First-principles data

At the PBEsol level, MgB₂CGe (Pmn2₁, #31) shows a mean atomic volume of 12.5 A^3/atom.
According to LDA, manganous bromide (C2/m, #12) (at p = 3 GPa) has a mean atomic volume of 22.5 A^3/atom.
At the PBEsol level, Au₆HgSn (R3̄m, #166) shows a mean atomic volume of 18.2 A^3/atom.
At the MACE-MPA-0 (machine-learned potential) level, Ti₆AlSiC₄ (P6̄m2, #187) (+1% biaxial strain parallel to (0001)) shows a mean atomic volume of 12.5 A^3/atom.
According to PBEsol, Si₂GeN₄ (P2₁/m, #11) (-1.2% biaxial strain parallel to (100)) has a mean atomic volume of 10.9 A^3/atom.
At the PBE level, RuSi₂ (Fm3̄m, #225) shows a mean atomic volume of 15.4 A^3/atom.
According to LDA, LiCl (P63mc) has a mean atomic volume of 19.1 A^3/atom. In the lab, LiCl (Fm-3m) shows a volume of 17.00 Å³/atom (diffraction).
At the PBEsol level, SmO (Fm3̄m, #225) shows a mean atomic volume of 15.1 A^3/atom. As measured, SmO (Fm-3m) has a volume of 15.52 Å³/atom (diffraction).
At the rigid-ion Morse (force field) level, brookite titanium(IV) oxide (Pbca, #61) shows a mean atomic volume of 10.8 A^3/atom. When it is measured, the volume is 10.72 Å³/atom (diffraction).
According to bond-order (force field), Cd3SeTe2 (P3m1) (+2% uniaxial strain along [0001]) has a mean atomic volume of 32.0 A^3/atom.
At the LDA level, elemental antimony (R3̄m, #166) (relaxed from P21/m) shows a mean atomic volume of 28.8 A^3/atom. When Sb (Pm-3m) is measured, the volume is 31.55 Å³/atom (diffraction).
According to rigid-ion Morse (force field), BaSrCaMgSi₂O₈ (P3m1, #156) has a mean atomic volume of 13.2 A^3/atom.